DFT results

Task: estimate the optB88-vdW result for Bi2HfBa (R-3m).
Answer: volume per atom 34.0 Å^3/atom

Task: estimate the PET-MAD-S 1.6 (machine-learned potential) result for HfRu2B2 (I4/mmm) (at 8 GPa).
Answer: volume per atom 11.8 Å^3/atom

Task: estimate the LDA result for RbSiH2 (C2).
Answer: volume per atom 21.4 Å^3/atom

Experiment gives Mn2P (P-62m) a volume of 12.26 Å³/atom (diffraction).
Task: estimate the PET-OMat-S (machine-learned potential) result for Mn2P (P4/nmm) (remark: not the ground state).
Answer: volume per atom 12.1 Å^3/atom

Q: What does vdW-DF2 give for calcium trisulfide (CaS3) (Aea2) (biaxially strained by -0.75% in the (001) plane)?
A: The volume per atom is 23.8 Å^3/atom.

Task: estimate the LDA result for ZrGa2Al (P4/mmm).
Answer: volume per atom 16.3 Å^3/atom

Task: estimate the PBEsol result for KGeSb (P3m1).
Answer: volume per atom 31.2 Å^3/atom

Task: estimate the r2SCAN result for SnGe4SSe4 (R3m).
Answer: volume per atom 24.2 Å^3/atom

Task: estimate the HSE06+D3(BJ) result for AgAuN4Te2 (P-1).
Answer: volume per atom 25.7 Å^3/atom

Q: What does HSE06 give for ScTe2 (C2/m)?
A: The volume per atom is 27.0 Å^3/atom.

Task: estimate the OFR2 result for SnGaMg5 (P4/mmm).
Answer: volume per atom 21.4 Å^3/atom

Task: estimate the BEEF-vdW result for GaAl3N3Bi (P3m1).
Answer: volume per atom 15.5 Å^3/atom

Q: What does MACE-MPA-0 (machine-learned potential) give for Sn2Cs2PSb (P3m1)?
A: The volume per atom is 37.7 Å^3/atom.

Q: What does MACE-MPA-0 (machine-learned potential) give for Ag2TeI4 (I4/m) (biaxially strained by +0.8% in the (100) plane)?
A: The volume per atom is 40.9 Å^3/atom.

Q: What does Hartree-Fock give for Cu2AlBSe4 (I-4) (remark: doubtful: it relaxed to a cell whose proportions differ from the given one's by over 8%)?
A: The volume per atom is 21.8 Å^3/atom.

Task: estimate the r2SCAN result for Y2CO (R-3m).
Answer: volume per atom 15.3 Å^3/atom

Task: estimate the HSE06 result for Hg3CdRh2 (Cmmm).
Answer: volume per atom 17.9 Å^3/atom

In the lab, ZrTe (Pnma) shows a volume of 24.20 Å³/atom (293 K, diffraction).
Task: estimate the HISS result for MnP-type ZrTe (Pnma).
Answer: volume per atom 24.2 Å^3/atom

In the lab, BiInO3 (Pna21) shows a volume of 13.99 Å³/atom (diffraction).
Q: What does PBEsol give for bismuth indate (BiInO3) (Pmc21)?
A: The volume per atom is 15.3 Å^3/atom.

Q: What does HSE06 give for ZnHfMg (P4/nmm)?
A: The volume per atom is 19.6 Å^3/atom.

Task: estimate the r2SCAN result for BiLi2RbBr3Cl3 (P1).
Answer: volume per atom 32.3 Å^3/atom

Q: What does PBEsol give for CoGe2 (Pnnm)?
A: The volume per atom is 14.8 Å^3/atom.

Q: What does r2SCAN give for Sc2Te (I4/mmm) (biaxially strained by +3% in the (001) plane)?
A: The volume per atom is 23.5 Å^3/atom.

Task: estimate the r2SCAN result for Ru2LaSi2N (I4/mmm).
Answer: volume per atom 16.0 Å^3/atom